Simulation summary

- Sn4PtS8Se2 in Cm, Br-for-Se substitution (site 2 of 2), 1 in 4: TASK calculated maximum gap around the Fermi energy 1.709 eV, calculated energy of the lowest unoccupied state relative to the highest occupied state 0.000 eV
- BaSrSiO4 in P21/m, neutral Sr interstitial, 56-atom cell: HSE03+SOC calculated maximum gap around the Fermi energy 5.370 eV
- hilgardite-1A (Ca2H2B5O10Cl) in P1, neutral O vacancy (site 2 of 10), 40-atom cell: HSE06 calculated maximum gap around the Fermi energy 5.202 eV, calculated energy of the lowest unoccupied state relative to the highest occupied state 5.202 eV
- gallium(II) sulfide in R-3m, Sc-for-Ga substitution, 1 in 14: HSE06+D3(BJ) calculated maximum gap around the Fermi energy 2.016 eV, calculated energy of the lowest unoccupied state relative to the highest occupied state 2.016 eV [measured: GaS (3-layer polytype, R-3m): band gap 2.55 eV (film, room-temperature photoluminescence)]
- Li5PS in P4/mmm, Ge substituting for P, 1 in 8: DD-r2SCANH (remark: doubtful) calculated maximum gap around the Fermi energy 1.514 eV, total magnetization of the cell 1 Bohr magnetons, largest local spin magnetic moment μ_spin 0.264 Bohr magnetons
- LiCoPO4 in C2/c: r2SCAN50 calculated maximum gap around the Fermi energy 9.887 eV, calculated energy of the lowest unoccupied state relative to the highest occupied state 9.887 eV, largest local spin magnetic moment μ_spin 2.778 Bohr magnetons [measured: LiCoPO4 (Pnma): optical gap 4.6 eV (powder, main absorption edge in diffuse reflectance); LiCoPO4 (olivine, Pnma): ordered moment 3.35 μB (for Co)]
- scheelite-type zirconium germanate, Ni-for-Ge substitution, 1 in 4: PBEsol calculated maximum gap around the Fermi energy 2.438 eV, calculated energy of the lowest unoccupied state relative to the highest occupied state 0.371 eV
- cadmium silicon phosphide chalcopyrite, Se-for-Cd substitution, 1 in 10: HSE06 calculated maximum gap around the Fermi energy 1.873 eV, calculated energy of the lowest unoccupied state relative to the highest occupied state 1.873 eV [measured: undoped CdSiP2 (I-42d): band gap 2.2 eV]
- ordered WSe0.5Te1.5 in P-3m1: LDA calculated maximum gap around the Fermi energy 0.406 eV, calculated energy of the lowest unoccupied state relative to the highest occupied state 0.406 eV
- stannite copper cadmium tin selenide in I-42m: MVS (remark: doubtful) calculated maximum gap around the Fermi energy 0.557 eV [measured: band gap 0.89 eV]
- MgCd2SeTe2 in C2, neutral vacancy on the Mg sublattice, 24-atom cell: HSE06 calculated maximum gap around the Fermi energy 1.250 eV, calculated energy of the lowest unoccupied state relative to the highest occupied state 0.000 eV
- Sr2OTe in P4/nmm, P-for-Te substitution, 1 in 8: HISS (remark: doubtful) calculated maximum gap around the Fermi energy 1.579 eV